{"compound": "CdGa4In", "space_group": "I-4m2", "method": "r2SCAN meta-GGA", "mean density of states in a window of roughly ±0.4 eV centred on E_F [states/eV per atom]": 0.355, "largest normal-mode wavenumber at the simulation cell's Brillouin-zone center [cm-1]": 207.4}
{"compound": "FeSi", "space_group": "Pm-3m", "method": "HSE12s", "theoretical band gap E_g [eV]": 0.00, "experimental value": "FeSi (B20 (ε), P213): band gap 0.05 eV"}
{"compound": "BrK3O", "space_group": "P4/mbm", "method": "HSE06 hybrid DFT", "a [angstrom]": 7.370, "unit cell dimension c [angstrom]": 5.253, "crystallographic density D_x [g cm⁻³]": 2.481, "mean nearest-neighbor separation [angstrom]": 2.799}
{"compound": "Be3S3SeZn", "space_group": "R3m", "method": "r2SCAN meta-GGA", "remark": "doubtful", "average lattice thermal conductivity at 300 K [W m⁻¹ K⁻¹]": 24.11, "phonon thermal conductivity along the c-axis at 300 K [W m⁻¹ K⁻¹]": 9.889, "average lattice thermal conductivity of the isotopically pure crystal at 300 K [W m⁻¹ K⁻¹]": 25.69}
{"compound": "InPd2Sn", "space_group": "P4/mmm", "system": "in the unit cell of Pd2InAl", "method": "N12", "mean density of states in a window of roughly ±0.2 eV centred on E_F [states/eV per atom]": 0.291, "Drude plasma energy ħω_p averaged over directions [eV]": 6.880, "ħω_p,ab [eV]": 6.992, "direction-averaged ρλ [10⁻¹⁶ Ω m²]": 10.42, "in-plane ρ_0 × λ (⊥ c) [10⁻¹⁶ Ω m²]": 9.938, "c-axis resistivity–mean free path product [10⁻¹⁶ Ω m²]": 11.53}
{"compound": "Cu3Rh2Pt", "space_group": "P3m1", "system": "on the lattice of Ru3Rh2Pt", "method": "MS2", "mean density of states in a window of roughly ±0.2 eV centred on E_F [states/eV per atom]": 0.877, "spin polarization around the Fermi energy [%]": -6.78, "largest atomic spin magnetic moment [μ_B]": 0.460}
{"compound": "Ba2ZrPbO6", "space_group": "I4/m", "method": "HSE06+BSE", "index of refraction n at a wavelength of 589 nm accounting for electron-hole attraction": 2.280}
{"compound": "zinc-blende BP", "space_group": "F-43m", "system": "-0.8% uniaxial strain along [001]", "method": "SCAN0", "theoretical lowest direct band-gap energy E_dir [eV]": 5.191, "ΔE vs. the undeformed cell [meV per atom]": 0.856, "tension-positive uniaxial stress [GPa]": -2.887, "experimental value": "BP (F-43m): smallest direct gap 4.25 eV (film, photo- and electroreflectance)"}